DFT results

Formula & Symmetry & Case & Functional & Volume V calculated within the local density approximation (LDA) [A^3/atom] & Formation energy in the local density approximation [eV atom⁻¹] & measured \\
\hline
rock-salt TiN & Fm-3m & compare: elements & DFT-LDA & 9.07 & -2.147 & volume 9.51 Å³/atom (diffraction), formation enthalpy -338 kJ/mol (cubic, 298 K) \\
C49 HfSi2 & Cmcm & compare: mixture & DFT-LDA & 15.51 & -0.670 & volume 16.23 Å³/atom (diffraction) \\
B$_{2}$Nb$_{2}$Ru & P4/mnc & compare: mixture & DFT-LDA & 11.45 & -0.657 & - \\